First-principles data

1. Ca3Fe2Si3O12 (space group Ia-3d, cubic): vdW-DF-cx formation energy -2.69 eV/atom [experiment: formation enthalpy -1376.8 kcal/mol (andradite)]
2. B1 cesium fluoride: GGA-PBE formation energy -2.64 eV/atom [experiment: formation enthalpy -553 kJ/mol, or -2.87 eV/atom (298 K)]
3. vanadium(III) oxychloride (VOCl) (space group Pmmn, orthorhombic): r2SCAN+U+rVV10 formation energy -2.10 eV/atom [experiment: formation enthalpy -607 kJ/mol (298 K)]
4. Bi2Hg3S2Cl8 (space group C2/m): revTPSS formation energy -0.74 eV/atom
5. V2CAs (space group P63/mmc, hexagonal): BLYP formation energy -0.42 eV/atom
6. Mo-Pt compound MoPt (space group Pmma, orthorhombic): vdW-DF2 formation energy -0.27 eV/atom
7. CsCl-type CsI (space group Pm-3m), on the r2SCAN+rVV10 structure: RPA formation energy -1.82 eV/atom [experiment: formation enthalpy -346.6 kJ/mol (B2, 298.15 K)]
8. Ti-Rh compound TiRh3 (space group Pm-3m, cubic): r2SCAN0 formation energy -0.85 eV/atom
9. ZrTe3O8 (space group Ia-3, cubic): r2SCAN, corrected for spin-orbit coupling formation energy -1.74 eV/atom
10. double perovskite barium gadolinium niobate (space group I4/m, tetragonal): BLYP formation energy -3.20 eV/atom
11. marcasite-type ruthenium diarsenide (space group Pnnm, orthorhombic): rev-vdW-DF2 formation energy -0.37 eV/atom
12. Gd-Ru compound GdRu2 (space group P63/mmc, hexagonal): r2SCAN+D4 formation energy -0.25 eV/atom [experiment: formation enthalpy -65.1 kJ/mol (powder, direct synthesis calorimetry)]
13. Rb5Li6B11O22 (space group C2): BLYP formation energy -2.46 eV/atom
14. tolbachite (copper(II) chloride) (space group C2/m, monoclinic): r2SCAN meta-GGA formation energy -0.76 eV/atom [experiment: formation enthalpy -220 kJ/mol, or -0.76 eV/atom (298 K)]
15. tungsten oxytetrafluoride (WOF4) (space group P-1, triclinic): DFT-LDA formation energy -2.77 eV/atom [experiment: WOF4 (monoclinic, C2/m): formation enthalpy -1445 kJ/mol]
16. MnPS3 (space group C2/m): GGA-PBE formation energy -0.40 eV/atom